Q: What does LDA give for CrTe2 (chromium ditelluride) (Pa-3)?
A: The net spin moment is 0.9 μ_B/atom.
As measured, CrTe2 (P-3m1) has a saturation moment per atom of 0.7 μB (magnetisation).

Task: estimate the GAM result for MnTe (manganese monotelluride) (Cmc21).
Answer: net spin moment 0.0 μ_B/atom

Q: What does GGA-PBEsol give for MoCo3 (Pmmn)?
A: The net spin moment is 0.3 μ_B/atom.

Task: estimate the PBEsol+SOC result for MnCo2Sn (Fm-3m) (+2.25% shear strain between [110] and [001]).
Answer: net spin moment 1.3 μ_B/atom
In experiments on unstrained MnCo2Sn (L2_1 Heusler, Fm-3m), the saturation moment per atom is 1.25 μB (magnetic measurements).

Q: What does r²SCAN give for Ba2Ni3S5 (Cmmm)?
A: The net spin moment is 0.3 μ_B/atom.

Q: What does optB88-vdW give for MnZnSi (P4/nmm) (remark: not the ground state)?
A: The net spin moment is 0.6 μ_B/atom.

Task: estimate the HSEsol result for Ba3NiO4 (R-3c).
Answer: net spin moment 0.2 μ_B/atom

Task: estimate the optB88-vdW result for MnFe2Ni3 (P2/m).
Answer: net spin moment 1.4 μ_B/atom

Q: What does LDA give for VInSbF6 (P3)?
A: The net spin moment is 0.3 μ_B/atom.

Task: estimate the GGA-PBEsol result for Heusler Co2FeSn.
Answer: net spin moment 1.4 μ_B/atom
Measurements on Co2FeSn (Fm-3m) find a saturation moment per atom of 1.295 μB (film, 5 K, magnetometry).

Q: What does r²SCAN give for RhAg (Pm-3m)?
A: The net spin moment is 0.6 μ_B/atom.

Q: What does HSE06 give for TiPd5Si4 (P4/mmm) (fixed TiRu5Si4 cell)?
A: The net spin moment is 0.1 μ_B/atom.

Task: estimate the HISS result for AgCuF6 (R-3) (+2.4% equibiaxial strain in (11-20), other strain components zero).
Answer: net spin moment 0.0 μ_B/atom

Task: estimate the LDA result for Fe2Zn2Ge (P-3m1).
Answer: net spin moment 0.7 μ_B/atom

Q: What does HSE06 give for τ-MnAl (P4/mmm) (-2.4% biaxial strain in the (110) plane, other dimensions held)?
A: The net spin moment is 1.8 μ_B/atom.

Q: What does r²SCAN+rVV10 give for CuV2O6 (copper(II) metavanadate) (P-1) (+1% [001] uniaxial strain, lateral dimensions fixed)?
A: The net spin moment is 0.1 μ_B/atom.

Task: estimate the rVV10+U result for half-Heusler ErPtBi (fixed ErPtSb cell).
Answer: net spin moment 1.0 μ_B/atom

Q: What does r²SCAN give for RuAlCl6 (R-3m) (+2% [0001] uniaxial strain, lateral dimensions fixed) (remark: not the ground state)?
A: The net spin moment is 0.0 μ_B/atom.

Q: What does HSEsol give for MnLi5 (Cmmm) (remark: not the ground state; doubtful: it relaxed to a cell whose proportions differ from the given one's by over 8%)?
A: The net spin moment is 0.8 μ_B/atom.

Q: What does AM05 give for MnCo2Pd (P4mm) (under an applied pressure of 3 GPa)?
A: The net spin moment is 1.8 μ_B/atom.

Q: What does HISS give for Li3RhO4 (Cmmm) (remark: not the ground state)?
A: The net spin moment is 0.2 μ_B/atom.

Q: What does LDA give for VFeCoGa (F-43m) ((001) plane strained biaxially by +0.8%)?
A: The net spin moment is 0.2 μ_B/atom.

Q: What does GGA-PBEsol give for CrAu4 (C2/m) ((001) plane strained biaxially by +1.5%)?
A: The net spin moment is 0.0 μ_B/atom.

Q: What does rVV10 give for LaTiO (P4/nmm)?
A: The net spin moment is 0.2 μ_B/atom.

Q: What does HSE06 give for MnCo (Pm-3m)?
A: The net spin moment is 2.9 μ_B/atom.

Q: What does v2-sregTM give for MnAl2 (P4/mmm) (fixed MnGa2 cell)?
A: The net spin moment is 0.5 μ_B/atom.

Q: What does r²SCAN give for MnMoCo2 (P4/mmm) (remark: doubtful)?
A: The net spin moment is 0.0 μ_B/atom.

Q: What does r²SCAN+rVV10 give for Fe6TlGe (P4/mmm)?
A: The net spin moment is 1.9 μ_B/atom.

Task: estimate the r²SCAN result for FeN4 (iron tetranitride) (P-1).
Answer: net spin moment 0.0 μ_B/atom

Q: What does HSE06 give for Au2NiIn (I-4m2) (fixed Au2AgIn cell)?
A: The net spin moment is 0.2 μ_B/atom.

Q: What does HSE06 give for Pb2NiN2 (Fmmm)?
A: The net spin moment is 0.0 μ_B/atom.

Task: estimate the r²SCAN+D3(BJ) result for VMoSe3Te (P3m1) (fixed TaMoSe3Te cell).
Answer: net spin moment 0.2 μ_B/atom